Simulation summary

According to DFT-LDA, Zr4NO [Pmmm] (remark: doubtful: it includes the strain energy of another functional's geometry) has an energy relative to the I41md order of 2.497 meV/atom.
According to vdW-DF-cx, TlAlF6 [R-3] has an energy of formation of -2.65 eV/atom.
At the r2SCAN+SOC level, Y2RePt3Si4 [P-4m2] shows a density of states within about 0.2 eV of the Fermi level of 0.349 states/eV per atom.
At the PET-OMat-S+D3(BJ) (machine-learned potential) level, C2H6I5SeTa [Cmc21] shows a lowest optical phonon at the zone centre (negative if imaginary) of 16.29 cm⁻¹.
At the MEAM (force field) level, FeCoNi6 [Pmm2] (remark: without LO-TO splitting) shows a top optical phonon of 299 cm-1.
According to DFT (PBEsol), LaCoC2 [P4/nmm] has an energy of formation of -0.13 eV/atom.
At the r2SCAN meta-GGA level, γ-Ca2SiO4 [Pnma] shows a lattice constant a of 11.23 Å, a lattice constant b of 6.764 Å, a lattice constant c of 5.087 Å, a density of 2.959 g/cm³ and a mean distance to the nearest neighbour of 1.831 Å. Experimentally, Ca2SiO4 (Pnma) has a = 5.076, b = 11.214, c = 6.758 Å (gamma (olivine type), ceramic, powder XRD, on the paper's own axes) and a density of 2.97 g/cm³ (γ (shannonite)).
At the HSE06 hybrid DFT level, Au3Bi3Te5Se [Cm] (lattice fixed to that of In3Bi3Te5Se) shows a theoretical smallest direct gap of 1.293 eV.
At the DFT (PBEsol) level, CrGaB2O6 [R-3] (uniaxial strain ε = +0.75% along [0001]) shows a mean transverse strain of -0.155 %.
According to optB86b-vdW, IrPtNi4Si6 [Pmm2] has a density of states within about 0.4 eV of the Fermi level of 0.263 states/eV per atom.
At the HSE06 hybrid DFT level, AgZnTe2 [I-42d] (uniaxial strain ε = +3% along [110]) shows a density of states within about 0.2 eV of the Fermi level of 0.560 states/eV per atom.
According to HSE12s, MgInGaSiO6 [R3] has a mean electron mass of 0.34 m_e.
According to DFT (PBEsol), CsScMnI6 [P312] (remark: doubtful) has a mean electron mass of 3.07 m_e.
At the DFT-LDA level, CuGeNS [R3m] shows an energy of formation of 0.62 eV/atom.
According to DFT (PBEsol), Cd2Mg2SSe3 [P3m1] has a density of 4.283 g/cm³, a mean distance to the nearest neighbour of 2.547 Å, a lattice constant a of 4.219 Å, a lattice constant c of 13.64 Å and a mean distance from the Mg site to its 4 nearest neighbours of 2.554 Å.
At the HSE03 level, SrYMg4Pt2 [Amm2] (-1% uniaxial strain along [100]) shows a volume of 23.1 Å³/atom.
According to SevenNet-l3i5 (machine-learned potential), Ta5CoRu5Pt [Imm2] has an energy of formation of -0.38 eV/atom.
At the PET-MAD-S 1.6 (machine-learned potential) level, Hf2Zr2Pt3Au [Amm2] shows a volume of 19.2 Å³/atom.
According to SevenNet-0 (machine-learned potential), Al3SbAs2 [P-3m1] (P3m1-type order, 33% pairs of dissimilar atoms) has an energy of formation of -0.15 eV/atom.
At the PET-OMat-S (machine-learned potential) level, ZnBe4SeTe4 [Imm2] (remark: without LO-TO splitting) shows a top optical phonon of 525 cm-1.
At the RS-DDH level, AgPbTeF [P4/nmm] shows a theoretical smallest direct gap of 1.957 eV.
At the HSE06 hybrid DFT level, BiNbO4 [Cmc21] (-1% uniaxial strain along [100]) shows a theoretical smallest direct gap of 3.998 eV, an energy relative to the unstrained cell of 1.233 meV/atom and a uniaxial stress, positive in tension of -2.804 GPa. In the lab, unstrained BiNbO4 (P-1) shows a band gap of 3.36 eV (powder, diffuse reflectance).
At the DFT (PBEsol) level, Na4HgP2 [R-3m] (+1.5% uniaxial strain along [0001], other dimensions held) shows a lowest optical phonon at the zone centre (negative if imaginary) of 49.97 cm⁻¹.
According to r2SCAN+D3(BJ), ordered HfS0.8Se1.2 [C2/m] has a theoretical smallest direct gap of 1.084 eV.
According to optPBE-vdW, InGa2AlSb4 [C2] has a reflectance at 589 nm of 42.31 %, a refractive index at 589 nm of 3.649, an extinction coefficient at 589 nm of 1.921, a refractive index at 193 nm of 0.713 and an extinction coefficient at 193 nm of 2.034.
According to PBEsol+DMFT, NbTiPt6 [P4/mmm] (lattice fixed to that of NbCrPt6) has a largest lasting moment of a d shell in the paramagnet of 0.277 μB, a largest instantaneous moment of a d shell of 1.716 μB and a mass enhancement of the quasiparticles of 1.156.
According to r2SCAN meta-GGA, RuSn2 [P4/mmm] has a bulk modulus of 109 GPa.
According to HSE06 hybrid DFT, RhCu4Al5 [C2/m] has a density of states within about 0.2 eV of the Fermi level of 0.228 states/eV per atom.
According to DFT-LDA, VOF2 [Imm2] (ferromagnetic alignment) has a net moment of 0.25 μB/atom.
At the rev-vdW-DF2 level, SeO3 [P-421c] (at 2 GPa) (remark: doubtful) shows a hole mass (harmonic mean over directions) of 6.495 m_e.
At the DFT-LDA level, Ni2Ag2In5Bi [P3m1] (2 GPa) (remark: doubtful) shows a density of states within about 0.2 eV of the Fermi level of 0.474 states/eV per atom.
According to vdW-DF-cx, Sr2W3O8 [C2/m] (biaxially strained by -3.6% in the (010) plane) has a density of states within about 0.4 eV of the Fermi level of 0.121 states/eV per atom.